Formula & Space group & Case & experiment & Method & Remark & Result \\
\hline
β-Co & - & - & volume = 11.17 Å³/atom (diffraction) & DFT-r2SCAN & - & V/N 10.8 Å³/atom \\
BaO$_{9}$Sr$_{2}$Ti$_{3}$ & P-3m1, No. 164 & ε$_{biax}$ = +0.75% in the (0001) plane & - & DFT-PBEsol & without LO-TO splitting & highest optical phonon frequency at Γ 782 1/cm \\
AlNb$_{2}$ & P6$_{3}$/mmc, No. 194 & - & - & DFT-PBEsol & - & electronic density of states near the Fermi level (within about 0.2 eV) 0.745 states/eV per atom \\
CdPb$_{3}$Se$_{4}$ & C2/m, No. 12 & ε$_{biax}$ = +1.5% in the (100) plane & - & rSCAN & - & V/N 28.0 Å³/atom \\
In3GaTe4 & I422 & - & - & DFT-r2SCAN & - & hole effective mass (harmonic mean over directions) 0.355 m₀ \\
Co$_{3}$FeMnNi$_{3}$ & P-4m2, No. 115 & ε$_{biax}$ = +2.4% in the (001) plane & - & DFT-PBEsol & - & electronic density of states near the Fermi level (within about 0.2 eV) 1.098 states/eV per atom; spin polarization ratio near the Fermi energy -5.70 %; highest spin magnetic moment among all atomic sites 2.857 Bohr magnetons; energy relative to the unstrained structure 7.785 meV atom⁻¹; direction-averaged in-plane stress σ$_{ip}$ (positive for tension) 4.768 GPa \\
HfO$_{4}$Si & F-43m, No. 216 & - & - & DFT-PBE & doubtful & hole effective mass (harmonic mean over directions) 2.003 m₀ \\
BaO$_{6}$PbSnTi & P4$_{2}$/mmc, No. 131 & ε_[001] = -1.6%, uniaxial & - & DFT-PBE & - & energy relative to the unstrained structure 2.489 meV atom⁻¹; σ (uniaxial, tension positive) -3.581 GPa \\
O$_{4}$TiW & Pmn2$_{1}$, No. 31 & - & - & DFT-r2SCAN & doubtful: it includes the strain energy of another functional's geometry & E$_{f}$ -2.63 eV per atom \\
tetragonal perovskite KNbO$_{3}$ & - & ε_[100] = +2.4%, uniaxial & unstrained KNbO3 (Amm2): electronic permittivity = 4.69, refractive index = 2.3 & PBEsol+D3(BJ) & - & wavenumber of the lowest-lying optical phonon at the Brillouin zone centre (negative if imaginary) -249.9 1/cm; mean high-frequency relative permittivity 6.056; isotropically averaged refractive index n(λ → ∞) 2.461 \\
GeO$_{8}$SiSn$_{2}$ & Cmm2, No. 35 & ε$_{biax}$ = +1.5% in the (010) plane & - & DFT-PBEsol & - & energy relative to the unstrained structure 7.878 meV atom⁻¹; direction-averaged in-plane stress σ$_{ip}$ (positive for tension) 8.261 GPa \\
CN$_{2}$Nb$_{2}$Ta & C2/m, No. 12 & - & - & DFT-r2SCAN & - & electronic density of states near the Fermi level (within about 0.4 eV) 0.415 states/eV per atom \\